First-principles data

When the (201) surface of brannerite-type ZnV2O6 (space group C2/m) is calculated with r2SCAN, the ionization potential (IP) is 8.5 eV.
When monoclinic BiLaOS2 is calculated with the study of doping limits (r2SCAN+rVV10, against HSE06's band edges), the EF − EV at the p-type doping limit is 0.64 eV and the CBM energy minus n-type Fermi-level pinning energy is -0.50 eV.
We ran a fit to the RPA's screening (on r2SCAN's bands) on Ga2S3 (gallium sesquisulfide) (space group Imm2) and found that its screening wave vector is 1.25 Å⁻¹.
When a (001) slab of Ac3CsSbAsTe2 (space group P2/m) is calculated with r2SCAN+rVV10, the γ_surf is 0.4 J/m2.
We ran r2SCAN on a (114) slab of BeIr4Fe2Mg (space group I4_1/amd) and found that its γ_surf is 2.6 J/m2.
When NbS2 (niobium disulphide) (space group Ama2) is calculated with HSE06, the calculated minimum direct band gap is 0.36 eV.
We ran r2SCAN+U on VCrO3 (space group R32) and found that its modulus of rigidity is 56 GPa and its Young modulus is 155 GPa.
When a (112) slab of Ta3TiSi2 (space group Cmmm) is calculated with r2SCAN, the γ_surf is 2.7 J/m2.
When Ta3BiO9 (space group P2_1/m) is calculated with HSE06, the calculated minimum direct band gap is 4.27 eV, the bandgap calculated with spin–orbit coupling (SOC) is 4.07 eV, the density ρ is 8.82 g cm⁻³ and the energy relative to competing phases is 12 meV atom⁻¹.
When V4CoMg3P16O48 (space group P2) is calculated with r2SCAN+U, the modulus of rigidity is 44 GPa and the Young modulus is 108 GPa.
When Mo3Ta4TiTe (space group P4/nmm) is calculated with rev-vdW-DF2, the density ρ is 12.30 g cm⁻³, the energy relative to competing phases is 58 meV atom⁻¹ and the density of states at the Fermi energy is 0.63 per eV per atom.
We ran r2SCAN on Zr2NiSi4SbTe (space group Cmmm) and found that its bulk modulus K is 104 GPa.
When Bi6Au7CoSb10 (space group R-3) is calculated with r2SCAN, the modulus of rigidity is 29 GPa and the Young modulus is 77 GPa.
When K2AgHF2I2 (space group C222_1) is calculated with HSE06, the calculated electronic band gap is 3.8 eV.
We ran r2SCAN on RuSrLi2Si (space group P4/nmm) and found that its energy relative to competing phases is 29 meV atom⁻¹ and its density of states at the Fermi energy is 0.54 per eV per atom.
When the (10-1) surface of CsAgZrS3 (space group P21/m) is calculated with r2SCAN, the γ_surf is 0.3 J/m2.
When AlZrNbO6 (space group P321) is calculated with r2SCAN, the calculated electronic band gap is 3.8 eV.
We ran r2SCAN on a (310) slab of Zr21S8 (space group I4/m) and found that its γ_surf is 1.6 J/m2.
We ran r2SCAN on Ti3FeO7 (space group P-1) and found that its largest site-resolved magnetic moment is 3.44 μB, its magnetisation μ0M is 0.00 T and its ferromagnetic stabilization energy relative to the lowest competing magnetic order is -5 meV per magnetic atom.
We ran r2SCAN+U on VMgLiO4 (space group I-4) and found that its magnetization M is 0.0 Bohr magnetons per atom.
We ran r2SCAN on Ni9Rh2O13 (space group C2/m) and found that its magnetization M is 0.0 Bohr magnetons per atom.
We ran r2SCAN on Pt7Mg (space group Fm-3m) and found that its bulk modulus K is 242 GPa.
When IrCo (space group Pmma) is calculated with r2SCAN, the magnetization M is 0.0 Bohr magnetons per atom.
When Ta2Ca4O9 (space group P2_1/c) is calculated with r2SCAN, the bulk modulus K is 141 GPa.
We ran r2SCAN on Cs2Hf7O15 (space group C2/m) and found that its density ρ is 6.78 g cm⁻³, its energy relative to competing phases is 98 meV atom⁻¹ and its atomization energy per atom is 7.12 eV per atom.
As measured, Lu2BaTe4 (Pnma) has a volume of 33.78 Å³/atom (293 K, diffraction). We ran r2SCAN+rVV10 on Lu2BaTe4 (space group Pnma) and found that its volume is 34 Å^3/atom.
When Ta2Se (space group P4/nmm) is calculated with rev-vdW-DF2, the ΔEf is -0.5 eV per atom.
When a (111) slab of Zn3Ba4Si20 (space group Pm-3n) is calculated with r2SCAN, the γ_surf is 0.9 J/m2.
We ran r2SCAN on Nb4Ba3O12 (space group Im-3m) and found that its ΔEf is -3.1 eV per atom.
We ran r2SCAN on Al3InSb3As (space group Pmc2_1) and found that its density ρ is 4.56 g cm⁻³, its energy relative to competing phases is 46 meV atom⁻¹ and its atomization energy per atom is 3.27 eV per atom.
We ran r2SCAN on Cu2Pt6CaNaB2 (space group P6/mmm) and found that its magnetization M is 0.0 Bohr magnetons per atom.
When AlIn14Sb3As12 (space group I-4) is calculated with HSE06, the calculated electronic band gap is 0.5 eV.